adamite (Zn2(AsO4)(OH)): theory against experiment

### Density
| source | value | notes |
|---|---|---|
| r²SCANh | 4.48 g/cm³ | calculated |
| r²SCAN+rVV10 | 4.51 g/cm³ | calculated |
| DFT-r2SCAN | 4.45 g/cm³ | calculated |
| experiment | 4.484 g/cm³ | adamite, single crystal, natural, Thasos, near-pure analysis |
| experiment | 4.3 g/cm³ | adamite, natural mineral, some Cu and Co; specific gravity |
| experiment | 4.435 g/cm³ | adamite, calculated from X-ray cell |

### Formation energy
| source | value | notes |
|---|---|---|
| r²SCAN+rVV10 | -1.521 eV/atom | calculated |
| r²SCANh | -1.515 eV/atom | calculated |
| DFT-r2SCAN | -1.489 eV/atom | calculated |
| experiment | -1402 kJ/mol, or -1.614 eV/atom | formation enthalpy, powder, 298.15 K, acid-solution calorimetry in 5 N HCl |

### Volume
| source | value | notes |
|---|---|---|
| r²SCANh | 11.81 Å³/atom | calculated |
| DFT-r2SCAN | 11.89 Å³/atom | calculated |
| r²SCAN+rVV10 | 11.73 Å³/atom | calculated |
| experiment | 12.06 Å³/atom | diffraction |
| experiment | 11.88 Å³/atom | diffraction |

### Highest zone-center phonon (calculated without LO-TO splitting)
| source | value | notes |
|---|---|---|
| DFT-r2SCAN | 3742 cm⁻¹ | calculated |
| r²SCANh | 3794 cm⁻¹ | calculated |
| experiment | 3540 cm⁻¹ | powder, FTIR transmission |